Calculated properties

monoclinic InGaO3 (C2/m), (100) surface, 19.0 Å film / HSE06@PBE (remark: doubtful: differences from other cells or methods may come from unequal k-meshes, smearings or other settings) / computed smallest direct gap: 3.362 eV [experiment: bulk InGaO3 (β-Ga2O3 type, C2/m): band gap 3.3 eV (approximate)]
GeSe2 (germanium diselenide) (I-42d, tetragonal), neutral Ge vacancy, 24-atom supercell / GGA-PBE / average outward displacement of the defect's nearest neighbors: -0.654 Å / largest displacement magnitude among host-lattice atoms: 0.910 Å
(010) Zn3MgO4 surface (Cm, monoclinic), thickness t = 6.5 Å / GGA-PBEsol / electron affinity: 4.11 eV
C49 zirconium disilicide, neutral interstitial B atom, 30-atom supercell / r²SCAN / largest displacement magnitude among host-lattice atoms: 0.270 Å
NiAs-type SnCu (P63/mmc), (11-20) surface, 4.1 Å film / GGA-PBE / computed band-gap energy: 0.00 eV
Ti2NbHfO8 (Cmm2, orthorhombic), neutral Ti vacancy (site 2 of 2), 24-atom supercell / r²SCAN / M_tot per cell: 0.815 μB / largest atomic spin magnetic moment: 0.303 μB
CoNi3Si8 (C2/m), neutral Ni vacancy (site 1 of 2), 36-atom cell / r²SCAN / D(E) averaged from about 0.4 eV below to about 0.4 eV above EF: 0.217 states/eV per atom
TiSn3S7Se (Cm) / PET-OMat-S+D3(BJ) (machine-learned potential) (remark: without LO-TO splitting) / highest optical phonon frequency at Γ: 340 cm-1
AlTaO4 (Cmmm) / GGA-PBE / electron effective mass: 0.87 m_0
(0001) β-silicon nitride surface (P63/m, hexagonal), thickness t = 4.4 Å / r²SCAN (remark: doubtful: it includes the strain energy of another functional's geometry) / surface energy: 3.19 J/m2 [experiment: Si3N4 (phase not stated): mean surface energy 1.8 J/m² (clean powder)]
Ga3Al2P5 (Cm), Ge substituting for P (site 4 of 5), 1 in 15 / MACE-MPA-0 (machine-learned potential) / energy of substitution: 1.48 eV
PdSeO3 (palladium selenite) (P21/m, monoclinic), 2D sheet, 2 layers thick / LAK (remark: doubtful: it includes the strain energy of another functional's geometry) / cleaving energy: 0.29 J/m2
WCo (P-6m2), (11-20) surface, 5.4 Å film / r²SCAN / D(E) averaged from about 0.2 eV below to about 0.2 eV above EF: 0.975 states/eV per atom / degree of spin polarisation around EF: 7.53 % / largest atomic spin magnetic moment: 1.542 μB
Ni2BaPAs (I4mm, tetragonal) / GGA-PBEsol / elastic stiffness constant C33: 93.33 GPa / elastic stiffness constant C44: 46.01 GPa
Al2PAs (Cm, monoclinic), neutral P vacancy (site 1 of 3), 36-atom supercell / mBJ / computed max. energy gap near EF: 1.500 eV / computed occupied-unoccupied gap: 0.000 eV
YNbO4 (yttrium niobate) (P2/c, monoclinic), substitutional N on the O site (4-fold site), N doping level: 12.5% / r²SCAN / computed max. energy gap near EF: 1.827 eV / computed occupied-unoccupied gap: 0.691 eV [experiment: undoped YNbO4 (monoclinic fergusonite, C2/c): band gap 4.55 eV (powder, UV-vis diffuse reflectance)]
RbSrCO3F (P-6m2), (11-20) surface, 10.5 Å film / GGA-PBEsol / surface energy: 0.45 J/m2
NiCrO4 (nickel chromate) (C2/m, monoclinic), 2D sheet, 2 layers thick / PBE+D3(BJ) / D(E) averaged from about 0.2 eV below to about 0.2 eV above EF: 0.442 states/eV per atom / degree of spin polarisation around EF: 94.49 % / largest atomic spin magnetic moment: 1.871 μB
(110) SnGeO4 surface (I41md, tetragonal), thickness t = 9.4 Å / HSE / computed band-gap energy: 3.17 eV
Sn4Ni3 (C2/m, monoclinic) / DFT-LDA / formation enthalpy: -0.31 eV per atom [experiment: formation enthalpy -168 kJ/mol]
(100) Al2Ga2InP5 surface (Imm2, orthorhombic), thickness t = 3.9 Å / SCAN (remark: doubtful: it includes the strain energy of another functional's geometry) / surface energy: 0.73 J/m2
(111) L12 Cu3Pt surface, thickness t = 6.5 Å / MEAM (force field) / surface energy: 1.39 J/m2
AlRuTi2 (P4/mmm, tetragonal) / TPSS (remark: doubtful: the average over energy may be far from the value at the Fermi level itself, and can even change the other way) / D(E) averaged from about 0.4 eV below to about 0.4 eV above EF: 0.788 states/eV per atom
(001) rock-salt indium monotelluride surface, thickness t = 15.7 Å / revPBE / work function φ: 4.39 eV
HfWO5 (Pm), neutral O vacancy (site 3 of 5), 28-atom cell / GGA-PBE / largest displacement magnitude among host-lattice atoms: 1.400 Å
Cr3Fe4 (C2/m), (100) surface, 12.4 Å film / GGA-PBEsol (remark: doubtful) / D(E) averaged from about 0.2 eV below to about 0.2 eV above EF: 1.068 states/eV per atom / degree of spin polarisation around EF: 23.54 % / largest atomic spin magnetic moment: 2.793 μB
(11-20) w-aluminum nitride surface, thickness t = 9.3 Å / DFT-LDA / surface energy: 2.60 J/m2
Zn5Mg3O8 (Cm, monoclinic), neutral Mg antisite on the Zn site (site 2 of 4), 32-atom host supercell, chemical potentials taken from the elemental phases / r2SCAN+D3(BJ)-ATM (remark: doubtful: it includes the strain energy of another functional's geometry) / formation energy E_f: -2.51 eV
(0001) W2Ti surface (P-3m1, trigonal), thickness t = 16.5 Å / GGA-PBEsol / computed band-gap energy: 0.00 eV
hexagonal WSi2 (P6222), (0001) surface, 6.6 Å film / PET-MAD-S 1.6 (machine-learned potential) / surface energy: 1.98 J/m2
WTi2Si5Ge (C2, monoclinic) / PET-OMAD-S (machine-learned potential) / incompressibility: 159 GPa
MgInAlO4 (R3m), neutral Mg vacancy, 28-atom cell / GGA-PBEsol / average outward displacement of the defect's nearest neighbors: 0.124 Å / largest displacement magnitude among host-lattice atoms: 0.135 Å